SrB4O7 (space group Pmn2_1, #31); HSE; volume 8 A^3/atom; vs expt.: volume 8.37 Å³/atom (diffraction)
Mn2Mo3O8 (space group R3m); r²SCAN+U+rVV10; volume 12 A^3/atom; vs expt.: Mn2Mo3O8 (P63mc): volume 11.48 Å³/atom (293 K, diffraction)